Computed values

Calculations on trigonal SrCu$_{2}$PbSb$_{2}$ (space group P$\bar{3}$m1, No. 164) with MS-PBEl yield a volume per atom of 25.4 A^3/atom.

Calculations on rhombohedral PdCu$_{2}$Cd$_{2}$ (space group R$\bar{3}$m, No. 166) with GAM yield a volume per atom of 17.1 A^3/atom.

With r2SCAN, we obtain for orthorhombic Cs$_{2}$Na$_{2}$ZrSe$_{4}$ (space group C222, No. 21) a volume per atom of 37.6 A^3/atom.

Calculations on CsCl-type RhMn with SevenNet-l3i5 (machine-learned potential) yield a volume per atom of 14.1 A^3/atom. Measurements on it find a volume of 14.20 Å³/atom (diffraction).

With MACE-MPA-0 (machine-learned potential), we obtain for hexagonal UCoAl$_{4}$ (space group P$\bar{6}$2m, No. 189) (+3% uniaxial strain along [0001]) a volume per atom of 16.7 A^3/atom. In experiments on unstrained UCoAl4 (P-62m), the volume is 16.61 Å³/atom (293 K, diffraction).

Calculations on BeSc2SiN4 (space group I-42m) with r2SCAN yield a volume per atom of 11.4 A^3/atom.

With PBEsol, we obtain for GeSe (space group P63/mmc) (at 2 GPa) a volume per atom of 21.1 A^3/atom. Experiment gives GeSe (Pnma) at ambient pressure a volume of 22.91 Å³/atom (diffraction).

With LDA, we obtain for tetragonal BeZn$_{4}$Te$_{5}$ (space group I$\bar{4}$, No. 82) a volume per atom of 25.5 A^3/atom.

Calculations on monoclinic C$_{3}$H$_{9}$ClGe (space group P2$_{1}$/m, No. 11) (at 4 GPa) with rVV10 yield a volume per atom of 8.6 A^3/atom.

With PBEsol, we obtain for VCo3Ge3Si (space group R3) a volume per atom of 12.3 A^3/atom.

Calculations on CrCo2PdN (space group P4/mmm) (+2.4% uniaxial strain along [001]) with PBEsol yield a volume per atom of 10.8 A^3/atom.

Calculations on hafnon (HfSiO$_{4}$) (-1% uniaxial strain along [001]) with MACE-MPA-0 (machine-learned potential) yield a volume per atom of 11.0 A^3/atom. Measurements on unstrained HfSiO4 (I41/amd) find a volume of 10.73 Å³/atom (diffraction).